CoF2 (P42/mnm): theory against experiment

Longitudinal speed of sound. Calculations give 5.86 km/s with r²SCAN+U, 5.733 km/s with PBE, 5.724 km/s with PET-OMat-S (machine-learned potential), 6.012 km/s with r²SCAN, 5.639 km/s with PBEsol and 5.381 km/s with SevenNet-l3i5 (machine-learned potential). Experiment gives 5.916 km/s (rutile, 298 K, isotropic Hill average from single-crystal elastic constants, ultrasonic pulse).

Shear modulus. Calculations give 38.5 GPa with LAK, 35 GPa with HSEsol, 33.24 GPa with PBEsol, 30.8 GPa with optB86b-vdW, 30.8 GPa with HSE06, 32.89 GPa with PBE, 36 GPa with r²SCAN, 33 GPa with rev-vdW-DF2, 31.9 GPa with optB88-vdW, 33.2 GPa with vdW-DF2, 32.7 GPa with rVV10, 30.7 GPa with PBE0, 34.3 GPa with vdW-DF3-opt2 and 32.1 GPa with BLYP. Experiment gives 37.71 GPa (rutile, 298 K, Hill average from single-crystal elastic constants, ultrasonic pulse), 39.22 GPa (rutile, 298 K, Hill average from single-crystal elastic constants, resonance) and 39.2 GPa (single crystal, Voigt-Reuss-Hill average of measured single-crystal constants).

Static dielectric constant. Calculations give 5.8 with r²SCAN+U and HSE06. In the lab it is 5.79 (rutile, single crystal, in the basal plane, 300 K, infrared reflectivity) and 4.91 (rutile, single crystal, along c, 300 K, infrared reflectivity).